Computed values

SevenNet-0 (machine-learned potential) predicts that cadmium strontium manganese oxide (CdSr2MnO5) (Immm) (remark: not the ground state) has a lowest optical phonon frequency at Γ (imaginary shown as negative) of -102.3 cm^-1.

PBEsol+SOC gives CaHMnP (P6_3mc) (remark: not the ground state) a net magnetization of 0.9 μ_B/atom.

revTPSS gives titanium oxide (TiO2) (Pnma) a V/N of 17 Å³/atom. Experimentally, TiO2 (P42/mnm) has a volume of 10.41 Å³/atom (diffraction).

DFT-PBEsol gives tetragonal zircon BiO4V (I4_1/amd) an E_form of -2.0 eV atom⁻¹.